DFT-LDA run on Cu [Fm-3m] finished: bulk modulus = 187 GPa; vs experiment: bulk modulus 140 GPa (293 K, soft)
RPBE run on Y2ScInN4 [P2/m] finished: bulk modulus = 154 GPa
PET-OMAD-S (machine-learned potential) run on NaCl-type LaN finished: bulk modulus = 172 GPa; vs experiment: bulk modulus 135 GPa (rocksalt (B1), powder, 300 K, high-pressure XRD)
PET-OMAD-S (machine-learned potential) run on Ti4MoAl3 [Cm] finished: bulk modulus = 121 GPa
SevenNet-l3i5 (machine-learned potential) run on ScGa2Al2N5 [R3m] finished: bulk modulus = 173 GPa
PBE+D3(BJ) run on CdZnCl4 [C2/m] finished: bulk modulus = 22 GPa
PET-MAD-S 1.6 (machine-learned potential) run on Li2GaAlTe4 [I-4] finished: bulk modulus = 29 GPa
DFT (PBE) run on MoSn2 [I4/mmm] finished: bulk modulus = 114 GPa
DFT (PBE) run on pyrite-type RuS2 finished: bulk modulus = 173 GPa
DFT (r2SCAN) run on TaSiC2 [P3m1] finished: bulk modulus = 215 GPa
PET-MAD-S 1.6 (machine-learned potential) run on ScTiH4 [R-3m] finished: bulk modulus = 108 GPa
PET-OMat-S (machine-learned potential) run on Pt4Ni4Ge3Si5 [Pm] finished: bulk modulus = 153 GPa